Simulation summary

Formula; Space group; System; Functional; Remark; Result; experiment
cubic indium tantalum oxide InTaO4; F-43m; -; HSE06; doubtful: it includes the strain energy of another functional's geometry; ΔE_f -2.26 eV atom⁻¹; -
orthorhombic cesium palladium selenide Cs2PdSe2; Immm; -; PBEsol; doubtful; conduction-band effective mass 0.96 m_0; -
hexagonal Hf-Cu-Sn compound HfCuSn; P63mc; -2% uniaxial strain along [1-100]; r2SCAN+SOC; -; mean density of states in a window of roughly ±0.2 eV centred on E_F 0.362 states/eV per atom; -
Hg2Zn3CdSe6; P1; -; LDA; doubtful: it includes the strain energy of another functional's geometry; ΔE_mix vs. Cc HgZn2Se3 and Cc HgCd2Se3 4.946 meV/atom; -
hexagonal cesium cadmium chloride CsCdCl3; P63/mmc; on the lattice of FrCdCl3; HSE06; -; calculated direct band gap 5.103 eV; CsCdCl3 (hexagonal perovskite, P63/mmc): optical gap = 5.13 eV (nanostructure, diffuse reflectance UV-vis)
tetragonal Ti-Rh-Cu compound TiRhCu2; I4/mmm; -; LDA; -; atomic volume 12.4 Å³/atom; -
rhombohedral sodium tantalum oxide Na7TaO6; R3; -; DD-RSH-CAM; -; calculated direct band gap 6.374 eV; -
orthorhombic Lu3 O4 Sc1 Te3; Amm2; -; rev-vdW-DF2; -; calculated bandgap 0.00 eV; -